Simulation summary

tetragonal GdCoPb5 (P4/mmm), +2% biaxial strain in the (001) plane, other dimensions held by HISS (remark: doubtful) -> spin polarisation near the Fermi level 5.18 %
tetragonal VNi2 (I4/mmm) by HSE06 hybrid DFT -> volume 11.2 Å³/atom; vs measured: VNi2 (Immm): volume 11.57 Å³/atom (diffraction)
monoclinic ZrTi2VC4 (C2/m), -2.4% biaxial strain in the (001) plane by PET-MAD-S 1.6 (machine-learned potential) -> volume 10.3 Å³/atom
monoclinic Mg2Cd5S5Se2 (Cm) by r2SCANh -> computed band gap 2.27 eV
Dy2O2Se (P-3m1) by EV93 -> density of states within about 0.2 eV of the Fermi level 2.199 states/eV per atom, spin polarisation near the Fermi level -99.96 %, largest spin moment on one atom 4.777 μB; vs measured: ordered moment 9 μB (for Dy, 1.5 K)
full-Heusler VFe2Al, -0.5% biaxial strain in the (001) plane by DFT (PBEsol) -> lowest optical phonon at the zone centre (negative if imaginary) 237.3 cm⁻¹
orthorhombic Ag2HgGeSeTe3 (Aem2), Cm order with 42% unlike pairs by r2SCAN meta-GGA -> volume 30.8 Å³/atom
ReW3S7Te (P3m1) by r2SCAN+D3(BJ) (remark: doubtful) -> density of states within about 0.4 eV of the Fermi level 0.275 states/eV per atom, spin polarisation near the Fermi level 19.23 %, largest spin moment on one atom 0.446 μB